| Formula | Symmetry | Method | Result | experiment |
|---|---|---|---|---|
| monoclinic Sr2ZnNbO6 | C2/m, no. 12 | DFT-r2SCAN | total magnetic moment per atom 0.1 μ_B/atom | - |
| triclinic RbKGeSe3 | P-1, no. 2 | r2SCAN+rVV10 | calculated minimum vertical gap between the valence and conduction bands 1.98 eV | - |
| rhombohedral La2H4S | R-3m, no. 166 | r2SCAN+SOC | VB spin splitting 0.00 meV; k-linear spin-splitting coefficient of the valence band 0.00 eV Å; spin-splitting energy ΔE (CB) 0.00 meV; k-linear conduction-band spin-splitting coefficient 0.00 eV Å | - |
| tetragonal Cu4CrSe4 | I-42m, no. 121 | DFT-r2SCAN | ΔE_f -0.3 eV atom⁻¹ | - |
| Au2SeS | Cm | r2SCAN+rVV10 | effective hole mass 10° away from the [101] direction 0.32 m_e; hole effective mass along the b axis 0.62 m_e; effective hole mass 6° away from the [10−1] direction 1.3 m_e | - |
| cubic Li6MnBr8 | Fm-3m, no. 225 | r2SCAN+SOC | magnetocrystalline anisotropy constant -0.0059 MJ/m³; magneto-crystalline anisotropy energy E_MCA -0.012 meV per magnetic atom | - |
| Au3SnBi3 | R-3 | r2SCAN+rVV10 | ħω_p 3.86 eV; root mean square (RMS) electron velocity on the Fermi surface 6.03 ×10⁵ m/s; product of electrical resistivity ρ and carrier mean free path λ 21.3 ×10⁻¹⁶ Ω m²; smallest intraband plasma frequency 3.76 eV; largest intraband plasma frequency 3.90 eV; product of bulk resistivity and mean free path (ρ_0λ) along the optimal axis 21.0 ×10⁻¹⁶ Ω m² | - |
| orthorhombic NiPtCu3 | Pnma, no. 62 | DFT-r2SCAN | m(Ni) 0.49 μ_B; m(Pt) 0.03 μ_B | - |
| monoclinic K2CeSnSe4 | P2/m, no. 10 | r2SCAN+rVV10 | m_e* along b 14 m_e | - |
| triclinic FePO4 (ferric orthophosphate) | P-1, no. 2 | r2SCAN+U | ΔE_f -2.2 eV atom⁻¹ | FePO4 (phase not stated): formation enthalpy -1297.5 kJ/mol (298 K) |
| double perovskite Ba2CaMoO6 | - | DFT-r2SCAN | shear modulus μ 68.5 GPa; elastic modulus 173 GPa; negative ratio of transverse to axial strain 0.27; ρ 5.70 g cm⁻³; bulk modulus −V(∂P/∂V) 123 GPa; Ranganathan–Ostoja-Starzewski anisotropy index 0.22 | - |
| CoAl6 | Cmcm | DFT-r2SCAN | ε_2^inter(3 eV) 27; ε_2^inter(5 eV) 6.0 | - |
| tetragonal Th5Sc3 | P4/mmm, no. 123 | DFT-r2SCAN | ε_2^inter(3 eV) 10; ε_2^inter(5 eV) 5.6 | - |
| beta-stannous selenide | Cmcm, no. 63 | r2SCAN+rVV10 shifted to the HSE06 gap | long-wavelength limit of the optical refractive index n_∞ 4.58; electronic dielectric constant 21.0; 589 nm refractive index 5.85; long-wavelength birefringence 1.273; birefringence Δn at 589 nm 2.475; direct optical absorption onset E_onset at 1 μm⁻¹ 0.78 eV | SnSe (Pnma): refractive index 3.595 (extrapolated to infinite wavelength), electronic permittivity 18 (single crystal, along b, 295 K, far-infrared reflectance) |
| tetragonal Ti10MnSb5 | I422, no. 97 | DFT-r2SCAN | density of states at the Fermi level with spin-orbit coupling 0.72 per eV per atom | - |
| CsAs2S4 | P-1 | DFT-HSE06 | calculated minimum vertical gap between the valence and conduction bands 2.78 eV; calculated electronic band gap E_g with SOC included 2.56 eV | - |